| Formula | Symmetry | System | measured | Functional | Remark | Result |
|---|---|---|---|---|---|---|
| ordered Sc0.5In0.25Al0.25N | Pmmm, #47 | - | - | DFT (PBE) | doubtful: it includes the strain energy of another functional's geometry | formation energy -1.1 eV per atom |
| Ga2AlN3 | P3m1 | P3m1 order with 33% unlike pairs | Ga2AlN3 (alloy, P63mc): band gap 4.09 eV (film, photoluminescence peak) | HSE06@PBE | - | calculated band gap 3.5 eV |